First-principles data

Al2Ga2Sr in C2/m by DFT (PBEsol) → unit-cell edge length a 11.85 Å, b 4.415 Å, cell length c 8.844 Å, mass density 4.365 g/cc, average nearest-neighbour interatomic distance 2.744 Å, interaxial angle β in the conventional cell 112.4 degrees
MgAl in P2/m, (001) surface, 22.7 Å film by MACE-MPA-0 (machine-learned potential) → surface energy 0.6 J/m^2
LaTi2BiO6 in Pmm2 by DFT (PBEsol) → net magnetization 0.0 μ_B/atom
InB5N6 in Cm by HSE06@PBE → theoretical largest spacing between adjacent energy levels near the Fermi level 3.611 eV, theoretical HOMO-LUMO energy gap ΔEHL 3.611 eV
MgCdGe2P4 in I-4 by MACE-MPA-0+D3(BJ) (machine-learned potential) → incompressibility 80 GPa
Bi2O2Te in I4/mmm, (1 0 1) slab, 3.8 Å thick film by PBE+D3(BJ) → theoretical smallest direct gap 1.232 eV
NbTaN2 in P-3m1, (10-10) slab, 5.0 Å thick film by DFT (PBE) → vacuum work function 4.5 eV
Al6Ag in R-3, silver-site magnesium, 1 in every 4 substituted by DFT (PBEsol) → DOS within ~0.4 eV of EF 0.379 states/eV per atom
Ag2CuAl2 in Immm, neutral Cu-on-Al antisite, 35-atom cell by DFT (PBE) → mean outward NN displacement Δr around the defect -0.032 Å, maximum change in position of a host atom 0.095 Å
BiSbTe3 in C2/m, 2D form, 2-layer-thick film by PBE+D3 → electron affinity χ 4.3 eV
cinnabar (HgS), mercury-site thallium, 1 in every 12 substituted by PBE+D3(BJ) (remark: doubtful) → theoretical largest spacing between adjacent energy levels near the Fermi level 0.341 eV [experiment: undoped HgS (α (cinnabar, hexagonal), P3121): band gap = 2.0 eV]
Rb2Sn2O3 in R-3m by DFT (PBEsol) → cell volume per atom 23 Å^3/atom [experiment: volume = 23.07 Å³/atom (diffraction)]
TlSe in I4/mcm, (1 0 1) slab, 7.8 Å thick film by DFT (LDA) → surface energy 0.5 J/m^2
Sn2CGe in P-4m2, germanium-site antimony, 1 in every 8 substituted by PBE+D3 (remark: doubtful: it includes the strain energy of another functional's geometry) → energy of substitution 0.4 eV
NiCoGeSi in Pmm2, (1 1 0) slab, 4.4 Å thick film by PET-OMat-S (machine-learned potential) (remark: doubtful) → surface energy 0.9 J/m^2
AlZn in R-3m, (11-20) slab, 7.2 Å thick film by DFT (PBE) → average nearest-neighbour interatomic distance 2.714 Å, film thickness (nucleus to nucleus) 5.566 Å, minimum atomic pair distance r_min 2.698 Å
GaAl5As4Sb2 in Cm by DFT (r2SCAN) → mass density 4.161 g/cc, average nearest-neighbour interatomic distance 2.490 Å, unit-cell edge length a 7.148 Å, b 12.39 Å, cell length c 7.148 Å, interaxial angle β in the conventional cell 109.5 degrees
GaIn3As4 in R3m, arsenic-site antimony (site 4 of 4), 1 in every 16 substituted by DFT (PBEsol) → energy of substitution 0.6 eV
TiRuNb2O8 in C222 by DFT (PBEsol) → largest normal-mode wavenumber at the simulation cell's Brillouin-zone center 792.5 cm-1
Sb2POCl in P4/nmm by DFT (PBE) → DOS within ~0.2 eV of EF 0.185 states/eV per atom
Al4GaP2Sb3 in R3m, (11-20) slab, 6.2 Å thick film by DFT (PBEsol) → surface energy 0.7 J/m^2
InAlGaN3 in P3m1, neutral nitrogen interstitial, vs. pure elements, 24 atoms/cell by MACE-MPA-0+D3(BJ) (machine-learned potential) → ΔEf 2.5 eV
tetragonal SnBaF4, 2D form, 2-layer-thick film by HSE06@PBE → ionization potential 6.3 eV
Sb2S3 in Pnma, 2D form, 2-layer-thick film by PBE0@PBE → ionization potential 6.0 eV